* AuLi3Na2S3 [Aem2, no. 39]: DD-r²SCANH with spin-orbit coupling calculated energy band gap 3.5 eV
* Cu2SiP2 [I-42d, no. 122]: r²SCAN magnetization M 0.0 Bohr magnetons per atom
* ordered Cs2K0.5Li0.5GaF6 [R-3m, no. 166]: r²SCAN cell volume per atom 18 Å³ per atom
* FeNiLi3O5 [C2, no. 5]: r²SCAN (remark: the magnetic order is undecided) highest magnetic moment on any atom 3.76 Bohr magnetons, magnetization 0.00 T, energy gain of the FM state over the most stable alternative spin configuration -10 meV per magnetic atom
* MnBeCl4 [I-4, no. 82]: r²SCAN+U highest magnetic moment on any atom 4.37 Bohr magnetons, magnetization 0.00 T, energy gain of the FM state over the most stable alternative spin configuration -1 meV per magnetic atom
* Tc2GaC [P63/mmc]: r²SCAN highest magnetic moment on any atom 0.54 Bohr magnetons, magnetization 0.35 T, magnitude of the spin polarization at the Fermi level 12 %, energy gain of the FM state over the most stable alternative spin configuration 21 meV per magnetic atom
* Cd3AsI3 [Cm]: r²SCAN+rVV10 ρ 5.10 g/cm3, cohesion energy 2.12 eV/atom
* ZrP2S6 [P42/m, no. 84]: r²SCAN modulus of rigidity 15 GPa, elastic modulus (E) 37 GPa
* Zr2Sc2B5C [P-3m1, no. 164]: r²SCAN ρ 4.86 g/cm3, E_compound − E_competing phases 27 meV/atom, cohesion energy 6.72 eV/atom, DOS(E_F) 0.28 per eV per atom
* CaY2S4 [Pnma]: HSE heat of formation -2.3 eV/atom
* Ce2LaI2Br5 [I4/mmm, no. 139]: r²SCAN+U heat of formation -2.0 eV/atom
* Mn2SrP2 [P-3m1, no. 164]: r²SCAN+rVV10 cell volume per atom 21 Å³ per atom
* Cr2KF6 [P-1, no. 2], gap: HSE06, wavelength: 589, thickness: 500: r²SCAN+U with independent particles and HSE06's gap high-frequency dielectric constant ε_∞ in the independent-particle approximation 2.23
* VMoF5 [C2/c]: r²SCAN+U highest magnetic moment on any atom 2.23 Bohr magnetons, magnetization 0.00 T, energy gain of the FM state over the most stable alternative spin configuration -7 meV per magnetic atom
* P4S3Cl2 [P21/m, no. 11]: r²SCAN+D4 magnetization M 0.0 Bohr magnetons per atom
* Gd2IrAu3Ga4 [P4mm]: r²SCAN magnetization M 0.0 Bohr magnetons per atom
* Be9Cu2Fe4Si3 [C2, no. 5]: r²SCAN calculated energy band gap 0.1 eV
* Ta2ZnO6 [P-31m, no. 162]: r²SCAN magnetization M 0.0 Bohr magnetons per atom
* Sc2Os5B4 [Pbam]: r²SCAN magnetization M 0.0 Bohr magnetons per atom
* AlBe2NaO4 [P-3m1, no. 164]: r²SCAN magnetization M 0.0 Bohr magnetons per atom
* NiMn2TiO6 [R3]: r²SCAN+U highest magnetic moment on any atom 4.09 Bohr magnetons, magnetization 0.46 T, energy gain of the FM state over the most stable alternative spin configuration -21 meV per magnetic atom
* Hg3Se2F2 [I213, no. 199]: r²SCAN+rVV10 ρ 9.28 g/cm3, E_compound − E_competing phases -45 meV/atom, cohesion energy 2.25 eV/atom
* KSbS2 [C2/c, no. 15]: r²SCAN+rVV10 calculated minimum direct energy gap 1.78 eV; vs observed: band gap = 1.67 eV (polycrystal, 300 K, database entry flagged as not calculated)
* FeThI5Br [P1]: r²SCAN+U+rVV10 calculated minimum direct energy gap 2.36 eV
* Sc7Pt2Te2 [Imm2]: r²SCAN cell volume per atom 22 Å³ per atom
* CsAuF6 [R-3]: r²SCAN magnetization M 0.0 Bohr magnetons per atom
* Ni3NaGeS2 [R-3m, no. 166]: r²SCAN+rVV10 cell volume per atom 17 Å³ per atom
* In2Li2GeSe6 [Cc, no. 9], gap: G0W0, wavelength: 589, thickness: 500: r²SCAN+rVV10 with independent particles and G0W0's gap, at long wavelengths index of refraction n(λ → ∞) at the independent-particle level 2.36, Δn(ω→0) in the IPA 0.054
* Eu6N3Br2F [P-3m1]: r²SCAN+rVV10 heat of formation -1.9 eV/atom
* Mn2CuPbAgTe4 [Cmc21, no. 36]: r²SCAN magnetization M 0.0 Bohr magnetons per atom
* Zn2IrNiGe [P3m1, no. 156]: r²SCAN heat of formation -0.2 eV/atom
* SnFeCa3O6 [R-3c, no. 167]: r²SCAN+U (remark: the magnetic order is undecided) highest magnetic moment on any atom 3.50 Bohr magnetons, magnetization 0.00 T, energy gain of the FM state over the most stable alternative spin configuration -1 meV per magnetic atom